DFT results

HfVW2N2 (space group Amm2)
functional: MACE-MPA-0 (machine-learned potential)
volume: 13 Å³ per atom

silicon monoselenide (space group Imma, No. 74)
functional: rev-vdW-DF2
volume: 26 Å³ per atom

C$_{10}$H$_6$F$_6$N$_2$O$_2$ (space group P-1, No. 2), under 6 GPa
functional: HSE06+D3(BJ)
remark: doubtful: the cell isn't fully relaxed
volume: 8 Å³ per atom
measured: C10H6F6N2O2 (P-1) at ambient pressure: volume = 10.64 Å³/atom (294 K, diffraction)

Cd2 In1 O6 Sb1 (space group R3, No. 146)
functional: DFT (PBEsol)
volume: 13 Å³ per atom

O8 S2 Sn1 (space group C2/m, No. 12)
functional: rev-vdW-DF2
volume: 13 Å³ per atom

21H-SiC (space group P3m1)
functional: SevenNet-0 (machine-learned potential)
volume: 10 Å³ per atom
measured: SiC (R3m): volume = 10.36 Å³/atom (diffraction)

Hg1 Mg3 Se3 Te1 (space group P3m1, No. 156)
functional: r2SCAN meta-GGA
volume: 29 Å³ per atom

TiSe5 (space group Cmcm), at 0.5 GPa
functional: r²SCAN+D3(BJ)
volume: 24 Å³ per atom

Ca1 Cu6 Gd1 La1 (space group P6/mmm, No. 191)
functional: PBEsol+U
volume: 19 Å³ per atom

Hf1 S6 Sn1 V1 (space group P312, No. 149)
functional: r²SCAN+D3(BJ)
volume: 21 Å³ per atom

S4 Sc1 Ta1 (space group P2/m, No. 10)
functional: r²SCAN+D3(BJ)
volume: 21 Å³ per atom

Ca1 Ru1 Si3 (space group Cmmm, No. 65)
functional: HSE06 hybrid DFT
volume: 18 Å³ per atom

Sc3Mn2PtGe3 (space group Amm2), spins alternating (010) planes
functional: DFT (PBEsol)
volume: 16 Å³ per atom

Cu1 La1 S3 (space group R-3c, No. 167)
functional: DFT-LDA
volume: 18 Å³ per atom

Al1 Ga2 In4 P7 (space group R3m, No. 160), +0.5% uniaxial deformation along [1-100]
functional: r2SCAN meta-GGA
volume: 23 Å³ per atom

ThPb (space group I41/amd)
functional: PET-OMat-S (machine-learned potential)
volume: 31 Å³ per atom
measured: volume = 29.15 Å³/atom (diffraction)